Computed values

When PtNi2Co [P4/mmm] is calculated with r2SCAN meta-GGA, the heat of formation is -0.1 eV atom⁻¹.

When MoN [P-6m2] is calculated with r2SCAN meta-GGA, the heat of formation is -0.5 eV atom⁻¹. Experiment gives MoN (phase not stated) a formation enthalpy of -17 kcal/mol.

We ran r2SCAN+rVV10 on Ti2Zr2LaBa3N8 [Pm] and found that its heat of formation is -1.6 eV atom⁻¹.

When InAsS3 [Pnma] is calculated with r2SCAN+rVV10, the heat of formation is -0.4 eV atom⁻¹.

We ran HSE06 hybrid DFT on Tm4Ba3O9 [R32] and found that its heat of formation is -3.3 eV atom⁻¹.

When AgCsSiTe3 [P2_13] is calculated with r2SCAN meta-GGA, the heat of formation is -0.4 eV atom⁻¹.

We ran r2SCAN+rVV10 on Nb5GeSb2 [I4/mcm] and found that its heat of formation is -0.4 eV atom⁻¹.

We ran r2SCAN meta-GGA on theta-Al2O3 [C2/m] and found that its heat of formation is -3.3 eV atom⁻¹. In the lab, Al2O3 (phase not stated) shows a formation enthalpy of -398 kcal/mol, or -3.45 eV/atom (298 K).

When W2LiO4I2Br3 [P-1] is calculated with r2SCAN+rVV10, the heat of formation is -1.5 eV atom⁻¹.

We ran r2SCAN meta-GGA on Ti3NiPd2O [Fd-3m] and found that its heat of formation is -1.1 eV atom⁻¹.

We ran r2SCAN meta-GGA on GaBe8Rh [R-3m] and found that its heat of formation is -0.1 eV atom⁻¹.

When Ta7Ti3 [P2/m] is calculated with DFT (PBEsol), the heat of formation is 0.0 eV atom⁻¹.

When In2S [P-3m1] is calculated with DFT (PBEsol), the heat of formation is -0.3 eV atom⁻¹.

We ran r2SCAN meta-GGA on GaAu2Rb [Pmna] and found that its heat of formation is -0.3 eV atom⁻¹.

We ran r2SCAN+rVV10 on Al10As4S9 [R3] and found that its heat of formation is -1.0 eV atom⁻¹.

We ran HSE06 hybrid DFT on MoBeO4 [F-43m] and found that its heat of formation is -2.2 eV atom⁻¹.

When Al3Si [Pm-3m] is calculated with DFT (PBEsol), the heat of formation is 0.1 eV atom⁻¹.

When KPtIr2O6 [Cmmm] is calculated with DFT (PBEsol), the heat of formation is -0.9 eV atom⁻¹.

When Al2GaC [P3m1] is calculated with r2SCAN meta-GGA, the heat of formation is -0.1 eV atom⁻¹.

We ran r2SCAN meta-GGA on Ti2Gd2O7 [Fd-3m] and found that its heat of formation is -3.6 eV atom⁻¹. When Ti2Gd2O7 (Fd-3m) is measured, the formation enthalpy is -3823 kJ/mol (high-temperature oxide melt solution calorimetry).

When M'-TaYO4 is calculated with r2SCAN meta-GGA, the heat of formation is -3.6 eV atom⁻¹. As measured, it has a formation enthalpy of -2067 kJ/mol, or -3.571 eV/atom (M' monoclinic, powder, 298 K, oxide melt solution calorimetry with literature oxide enthalpies).

We ran r2SCAN meta-GGA on FeMn8Ge7N16 [P-4] and found that its heat of formation is -0.4 eV atom⁻¹.

When Sc4AsSe3 [I4/mmm] is calculated with r2SCAN meta-GGA, the heat of formation is -1.8 eV atom⁻¹.

We ran r2SCAN+rVV10 on ordered MgSe0.75S0.25 [P6_3/mmc] and found that its heat of formation is -1.5 eV atom⁻¹.